[r²SCAN] ZrMn2O6 [P-31m], with the lattice vectors of TiMn2O6: frequency of the lowest Γ-point optical mode (negative values denote imaginary frequencies) = 170.0 cm^-1
[r²SCAN] K2PbSSe [P21/m]: CBM effective mass = 0.48 mₑ
[PET-OMat-S (machine-learned potential)] CdIn4Sb4S [R3m]: cell volume per atom = 34.7 Å³/atom
[r²SCAN] Cu4SnSiS6 [Cm], -3.6% (001) biaxial strain: frequency of the lowest Γ-point optical mode (negative values denote imaginary frequencies) = 65.94 cm^-1
[HSE] CoCu5 [P4/mmm] (remark: without LO-TO splitting): top zone-centre optical mode = 235 cm^-1
[HSE] Y2AlSi2 [Immm]: frequency of the lowest Γ-point optical mode (negative values denote imaginary frequencies) = 147.8 cm^-1
[MS2] AlB2N3 [P63mc], ε_biax = -1.5% in the (0001) plane, all other strains zero: calculated lowest direct bandgap = 5.333 eV
[r²SCAN] cubic HgTe [F-43m] (remark: without LO-TO splitting): top zone-centre optical mode = 100 cm^-1 [experiment: HgTe (zinc blende, F-43m): highest zone-centre phonon 116 cm⁻¹ (film, 1.5 K, resonant Raman scattering)]
[MACE-MPA-0 (machine-learned potential)] Ag2CdGeSeTe3 [Cm], +1% uniaxial strain parallel to [100]: cell volume per atom = 32.0 Å³/atom
[r²SCAN] TiTaNi2Al4 [Pmm2], -2% uniaxial strain parallel to [001]: cell volume per atom = 14.2 Å³/atom
[SevenNet-l3i5 (machine-learned potential)] PTaO4 [Cm] (remark: without LO-TO splitting): top zone-centre optical mode = 873 cm^-1
[GGA-PBEsol] Ca4Ga6O13 [I-43m]: cell volume per atom = 15.7 Å³/atom
[GGA-PBEsol] CdZn2S2Se [C222], ε_biax = +1.5% in the (001) plane, all other strains zero: frequency of the lowest Γ-point optical mode (negative values denote imaginary frequencies) = 32.45 cm^-1
[HSE] CuZrGe [I4/mmm], with the lattice vectors of CuTiGe: near-Fermi-level density of states (DOS, window half-width ≈ 0.2 eV) = 0.225 states/eV per atom
[r²SCAN] LaZnCd [P63/mmc]: mass per unit volume = 7.033 g cm⁻³, mean nearest-neighbour (NN) spacing = 2.983 Å, length of lattice vector a = 4.850 Å, unit-cell edge length c = 7.342 Å, average distance d_avg from Cd to the 3 nearest atoms = 2.800 Å, average distance d_avg from Zn to the 3 nearest atoms = 2.800 Å
[GGA-PBEsol] YHf2N3 [P-3m1], +1% uniaxial strain parallel to [0001]: cell volume per atom = 12.3 Å³/atom